{"formula": "YAg", "sg": "#221", "xc": "MACE-MPA-0 (machine-learned potential)", "cell volume per atom [A^3/atom]": 24.4, "experimental value": "volume 23.52 Å³/atom (diffraction)"}
{"formula": "Na4ZrCO6", "sg": "#5", "xc": "PET-OMat-S (machine-learned potential)", "cell volume per atom [A^3/atom]": 14.7}